DFT results

MgZr(BO$_3$)$_2$ (#148), 600 K
functional: DFT (r2SCAN)
lattice thermal conductivity: 4.6 W/m-K
phonon thermal conductivity of the isotopically pure crystal: 4.8 W/m-K
lattice contribution to the thermal conductivity with 100 nm grains: 3.8 W/m-K
lattice thermal diffusivity (D$_{lat}$): 1.3 mm²/s
constant-volume heat capacity: 3.54 MJ/(m³ K)
heat-capacity-weighted anharmonic linewidth-to-frequency ratio in percent: 2.7

Hg$_3$SeS$_2$ (#36)
functional: r2SCAN + spin-orbit coupling
remark: The undoped crystal's own electrons and holes change the coefficient by 10 μV/K or more up to 10¹⁹ per cm³ at 300 K, up to 10²⁰ at 600 K and up to 10²⁰ at 900 K, and the second set's often at heavier doping and lower temperature too. Those values, of which some even have their sign reversed, hang on the gap, and on giving electrons and holes the same relaxation time. r2SCAN can close a real gap. HSE06 gives these bands a gap of 0.23 eV
Seebeck coefficient along a at zero doping and T = 300 K: -57 μV K⁻¹
Seebeck coefficient along a at zero doping and T = 600 K: -56 μV K⁻¹
Seebeck coefficient along a at zero doping and T = 900 K: -54 μV K⁻¹
thermopower S (undoped, b direction, 300 K): -56 μV K⁻¹
thermopower S (undoped, b direction, 600 K): -55 μV K⁻¹
thermopower S (undoped, b direction, 900 K): -53 μV K⁻¹

CuS$_2$F (#20)
functional: HSE06 + spin-orbit coupling
intrinsic σ/τ along the a axis at 300 K: 36 ×10¹⁸ per Ω m s
intrinsic σ/τ along the a axis at 600 K: 38 ×10¹⁸ per Ω m s
intrinsic σ/τ along the a axis at 900 K: 40 ×10¹⁸ per Ω m s
conductivity-to-relaxation-time ratio (undoped, b direction, 300 K): 86 ×10¹⁸ per Ω m s
conductivity-to-relaxation-time ratio (undoped, b direction, 600 K): 88 ×10¹⁸ per Ω m s
conductivity-to-relaxation-time ratio (undoped, b direction, 900 K): 90 ×10¹⁸ per Ω m s

Sr2Zn2Sb2O (P63/mmc)
functional: HSE06 + spin-orbit coupling
number density of carriers of each sign without doping at 600 K: 3e+15 per cm³
number density of carriers of each sign without doping at 900 K: 1.2e+17 per cm³

BeSO$_4$ (anhydrous beryllium sulfate) (#82)
functional: DFT (r2SCAN)
elastic stiffness C16: -3.6 GPa

BaBi2O6 (P-31m), at 600 K
functional: DFT (r2SCAN)
lattice thermal conductivity: 2.1 W/m-K
phonon thermal conductivity of the isotopically pure crystal: 2.1 W/m-K
lattice contribution to the thermal conductivity with 100 nm grains: 1.8 W/m-K
lattice thermal diffusivity (D$_{lat}$): 0.94 mm²/s
constant-volume heat capacity: 2.23 MJ/(m³ K)
heat-capacity-weighted anharmonic linewidth-to-frequency ratio in percent: 3.4

HgCd$_4$S$_5$ (#160)
functional: r2SCAN+rVV10 and r2SCAN
frequency of the strongest Raman-active phonon: 197 cm-1
area percentage of the strongest Raman peak: 43
differential Raman cross section per unit volume of the strongest line: 440 ×10⁻⁹ per cm per sr
Raman efficiency (total): 1000 ×10⁻⁹ per cm per sr
average electronic contribution to the dielectric constant: 6.19

CdPdF$_6$ (#148)
functional: DFT (r2SCAN)
volume per atom: 13.5 A^3/atom
lab value: volume = 13.40 Å³/atom (diffraction)

delta-Ni$_5$Ga$_3$
functional: DFT (r2SCAN)
plasma energy ħω_p along a: 4.5 eV
ħω_p,b: 3.7 eV
c-axis plasma frequency: 4.0 eV

Cr$_2$S$_2$IBr (#25), 600 K
functional: r2SCAN+rVV10
ω at 50% κ$_{ph}$ accumulation (100 nm grains): 90 cm-1
ω at 90% κ$_{ph}$ accumulation (100 nm grains): 229 cm-1

BaSr$_2$In$_6$O$_{12}$ (#174), 600 K
functional: DFT (r2SCAN)
phonon thermal conductivity in the a direction inside one 100 nm grain: 1.6 W/m-K
lattice thermal conductivity κ$_L$ of an individual 100 nm crystallite along the b axis: 1.6 W/m-K
lattice contribution to the thermal conductivity along c within one grain of size 100 nm: 3.5 W/m-K

BaLaBiNiO6 (P1)
functional: r2SCAN+U and HSE06
low-frequency dielectric constant: 18.6

TlHCO2 (Pnna), electrons
functional: HSE06 + spin-orbit coupling
Seebeck coefficient at 900 K and a carrier concentration of 1e+18 cm⁻³: -686 μV K⁻¹
Seebeck coefficient at 900 K and a carrier concentration of 1e+19 cm⁻³: -489 μV K⁻¹
Seebeck coefficient at 900 K and a carrier concentration of 1e+20 cm⁻³: -299 μV K⁻¹
Seebeck coefficient at 900 K and a carrier concentration of 1e+21 cm⁻³: -143 μV K⁻¹

Ca$_7$H$_{12}$Cl$_2$ (#174)
functional: DFT (r2SCAN)
shortest Ca–H bond length: 2.22 Å
shortest Ca–Cl bond length: 2.91 Å

CaTi4(PO4)6 (R-3), holes
functional: r2SCAN + spin-orbit coupling
remark: The holes are so heavy that they may hop rather than move in bands, which the calculation assumes
Seebeck coefficient at 600 K and a carrier concentration of 1e+18 cm⁻³: 822 μV K⁻¹
Seebeck coefficient at 600 K and a carrier concentration of 1e+19 cm⁻³: 623 μV K⁻¹
Seebeck coefficient at 600 K and a carrier concentration of 1e+20 cm⁻³: 424 μV K⁻¹
Seebeck coefficient at 600 K and a carrier concentration of 1e+21 cm⁻³: 222 μV K⁻¹

CaHfSi$_2$O$_7$ (#5)
functional: DFT (r2SCAN)
refractive index with the optical electric field at polar angle 19° from the z-axis and azimuthal angle 180° from the x-axis: 1.735
n$_b$: 1.771
refractive index with the optical electric field at polar angle 71° from the z-axis and azimuthal angle 0° from the x-axis: 1.781

Cu$_2$HgGeSe$_2$S$_2$ (#42), conduction-band electrons
functional: HSE06 + spin-orbit coupling
(PF/τ)_max (300 K, abs(S) ≥ 100 μV/K): 1.3 ×10¹⁰ W/(m K² s)
(PF/τ)_max (600 K, abs(S) ≥ 100 μV/K): 3.6 ×10¹⁰ W/(m K² s)
(PF/τ)_max (900 K, abs(S) ≥ 100 μV/K): 13 ×10¹⁰ W/(m K² s)

La4SbTe2Se (P2/m)
functional: r2SCAN+rVV10
average phonon frequency of the La atoms: 98 cm-1
average phonon frequency of the Sb atoms: 122 cm-1
average phonon frequency of the Te atoms: 105 cm-1
average phonon frequency of the Se atoms: 135 cm-1

YMoB$_4$ (#55)
functional: DFT (r2SCAN)
one-dimensional r.m.s. amplitude of vibration of yttrium atoms at 298 K: 0.053 Å
one-dimensional r.m.s. amplitude of vibration of molybdenum atoms at 298 K: 0.043 Å
one-dimensional r.m.s. amplitude of vibration of boron atoms at 298 K: 0.060 Å

Mg2Si5N8 (Cc), holes
functional: HSE06 + spin-orbit coupling
Seebeck coefficient at 900 K and a carrier concentration of 1e+18 cm⁻³: 776 μV K⁻¹
Seebeck coefficient at 900 K and a carrier concentration of 1e+19 cm⁻³: 578 μV K⁻¹
Seebeck coefficient at 900 K and a carrier concentration of 1e+20 cm⁻³: 379 μV K⁻¹
Seebeck coefficient at 900 K and a carrier concentration of 1e+21 cm⁻³: 180 μV K⁻¹

Ba2SrV2O8 (R3m)
functional: DFT (r2SCAN)
formation energy per atom: -3.13 eV atom⁻¹

ZrGeTe$_4$ (#36), conduction-band electrons
functional: r2SCAN + spin-orbit coupling
remark: The undoped crystal's own electrons and holes change the coefficient by 10 μV/K or more up to 10¹⁹ per cm³ at 600 K and up to 10¹⁹ at 900 K, and the second set's often at heavier doping and lower temperature too. Those values hang on the gap, and on giving electrons and holes the same relaxation time. r2SCAN usually makes a gap too narrow. HSE06 gives these bands a gap of 0.62 eV
Seebeck coefficient at 900 K and a carrier concentration of 1e+18 cm⁻³: -48 μV K⁻¹
Seebeck coefficient at 900 K and a carrier concentration of 1e+19 cm⁻³: -198 μV K⁻¹
Seebeck coefficient at 900 K and a carrier concentration of 1e+20 cm⁻³: -245 μV K⁻¹
Seebeck coefficient at 900 K and a carrier concentration of 1e+21 cm⁻³: -92 μV K⁻¹

L12 scandium trialuminide
functional: DFT (r2SCAN)
average phonon frequency of the Sc atoms: 244 cm-1
average phonon frequency of the Al atoms: 251 cm-1

Be$_4$Te$_3$Se (#115), conduction-band electrons
functional: r2SCAN + spin-orbit coupling
Seebeck coefficient at 600 K and a carrier concentration of 1e+18 cm⁻³: -535 μV K⁻¹
Seebeck coefficient at 600 K and a carrier concentration of 1e+19 cm⁻³: -341 μV K⁻¹
Seebeck coefficient at 600 K and a carrier concentration of 1e+20 cm⁻³: -173 μV K⁻¹
Seebeck coefficient at 600 K and a carrier concentration of 1e+21 cm⁻³: -61 μV K⁻¹

Sc$_2$S$_3$ (discandium trisulfide) (#70)
functional: r2SCAN + spin-orbit coupling
number density of carriers of each sign without doping at 900 K: 3.4e+16 per cm³

antiperovskite Sr$_3$PN (#221)
functional: HSE06 + spin-orbit coupling
600 K thermoelectric power (TEP) without doping: -190 μV K⁻¹
900 K thermoelectric power (TEP) without doping: -146 μV K⁻¹

ZrSe$_2$ (zirconium(IV) selenide) (#186), conduction-band electrons
functional: r2SCAN + spin-orbit coupling
remark: The undoped crystal's own electrons and holes change the coefficient by 10 μV/K or more up to 10¹⁸ per cm³ at 600 K and up to 10¹⁹ at 900 K, and the second set's often at heavier doping and lower temperature too. Those values hang on the gap, and on giving electrons and holes the same relaxation time. r2SCAN usually makes a gap too narrow. HSE06 gives these bands a gap of 0.92 eV
maximum power factor per unit relaxation time (PF/τ) at 300 K: 43 ×10¹⁰ W/(m K² s)
maximum power factor per unit relaxation time (PF/τ) at 600 K: 81 ×10¹⁰ W/(m K² s)
maximum power factor per unit relaxation time (PF/τ) at 900 K: 120 ×10¹⁰ W/(m K² s)

Cu2CdGeTeS3 (Cm)
functional: r2SCAN + spin-orbit coupling
remark: The undoped crystal's own electrons and holes change the coefficient by 10 μV/K or more up to 10¹⁸ per cm³ at 600 K and up to 10¹⁹ at 900 K, and the second set's often at heavier doping and lower temperature too. Those values, of which some even have their sign reversed, hang on the gap, and on giving electrons and holes the same relaxation time. r2SCAN usually makes a gap too narrow. HSE06 gives these bands a gap of 1.17 eV
Seebeck coefficient along the maximum-conductivity direction at zero doping and T = 300 K: -256 μV K⁻¹
Seebeck coefficient along the maximum-conductivity direction at zero doping and T = 600 K: -125 μV K⁻¹
Seebeck coefficient along the maximum-conductivity direction at zero doping and T = 900 K: -83 μV K⁻¹
intrinsic thermopower along the second most conductive direction at 300 K: -677 μV K⁻¹
intrinsic thermopower along the second most conductive direction at 600 K: -342 μV K⁻¹
intrinsic thermopower along the second most conductive direction at 900 K: -237 μV K⁻¹

Ca$_3$Pd$_2$ (#148)
functional: DFT (r2SCAN)
vibrational contribution to the free energy at 50 K: 22 meV per atom
vibrational contribution to the free energy at 100 K: 16 meV per atom
vibrational contribution to the free energy at 200 K: -9 meV per atom
vibrational contribution to the free energy at 298 K: -46 meV per atom
vibrational contribution to the free energy at 600 K: -204 meV per atom
vibrational contribution to the free energy at 1000 K: -472 meV per atom

K$_4$CdAs$_2$ (#166), valence-band holes
functional: HSE06 + spin-orbit coupling
Seebeck coefficient at 600 K and a carrier concentration of 1e+18 cm⁻³: 785 μV K⁻¹
Seebeck coefficient at 600 K and a carrier concentration of 1e+19 cm⁻³: 586 μV K⁻¹
Seebeck coefficient at 600 K and a carrier concentration of 1e+20 cm⁻³: 388 μV K⁻¹
Seebeck coefficient at 600 K and a carrier concentration of 1e+21 cm⁻³: 187 μV K⁻¹

Sr$_8$N$_4$S (#216), 300 K
functional: r2SCAN+rVV10
cutoff frequency for 50% of the phonon heat transport: 37 cm-1
cutoff frequency for 90% of the phonon heat transport: 119 cm-1

CaCo$_2$Ga$_3$ (#63)
functional: DFT (r2SCAN)
Δa/a (%) per 1% ΔV/V: 0.49
Δb/b (%) per 1% ΔV/V: 0.29
percentage lattice strain Δc/c at 1% volume dilatation: 0.22